cubic ZnIn2S4: calculated and measured properties

Lattice constant a
- calculated, PBE: 10.74 Å
- calculated, PBEsol: 10.58 Å
- calculated, r²SCAN: 10.64 Å
- expt.: 10.59 Å (diffraction)

Band gap
- calculated, MS2: 1.80 eV
- calculated, G0W0 with spin-orbit coupling: 2.59 eV
- calculated, r²SCAN+rVV10: 1.92 eV
- calculated, PBE: 1.11 eV
- calculated, LDA: 1.06 eV
- calculated, DD-RSH-CAM with spin-orbit coupling: 2.76 eV
- calculated, GW (G₀W₀@r²SCAN): 2.57 eV
- calculated, PBEsol: 1.27 eV
- calculated, r²SCAN: 1.87 eV
- calculated, revPBE: 1.10 eV
- calculated, TASK: 2.76 eV
- calculated, LDA (VWN): 1.12 eV
- calculated, GLLB-SC: 2.64 eV
- calculated, HSE06: 2.39 eV
- expt.: 2.4 eV (spinel, 80 K, photoluminescence and resonant Raman)
- expt.: 2.0 eV (powder, UV-vis absorption edge)

Density
- calculated, r²SCAN: 4.67 g/cm³
- calculated, r²SCANh: 4.69 g/cm³
- calculated, HSE06+D3: 4.83 g/cm³
- calculated, HSE06: 4.66 g/cm³
- calculated, r²SCAN+rVV10: 4.72 g/cm³
- calculated, PBE: 4.535 g/cm³
- calculated, PBEsol: 4.744 g/cm³
- expt.: 4.74 g/cm³ (spinel, prepared at 40 kbar and 670 K, quenched)